Simulation summary

## InI (space group Cmcm)
LDA results
volume: 33 Å³/atom
expt.: volume = 37.20 Å³/atom (diffraction)

## InGaN2 (space group I-42d), (110) surface, 3.4 Å film
PBE0@PBE results
electron affinity: 3.7 eV

## scandium magnesium zinc oxide (Sc₄MgZnO₈) (space group F4̄3m)
rigid-ion Morse (force field) results
elastic Debye temperature: 625.0 K

## indium aluminum nitride (In₇AlN₈) (space group P4̄2m), neutral N vacancy defect (next to 1 Al), 32-atom cell, from the pure elements
PET-OMat-S+D3(BJ) (machine-learned potential) results
formation energy: 1.7 eV

## gallium aluminum sulfide (GaAlS₃) (space group Cc), (010) surface plane, 6.4 Å film
HSE06@PBE results
ionization energy: 6.7 eV

## lithium beryllium arsenide (LiBeAs) (space group P4/nmm), neutral H interstitial, 48-atom cell
AM05 results
remark: doubtful
net spin moment of the cell: 0.463 μB
largest spin moment on one atom: 0.103 μB

## magnesium cadmium oxide (Mg₄Cd₃O₇) (space group C2/m)
PBEsol results
mean electron effective mass: 0.22 m_e

## K2ReI3Cl3 (space group Fmm2)
AM05 results
remark: doubtful
hole mass (harmonic mean over directions): 2.115 m_e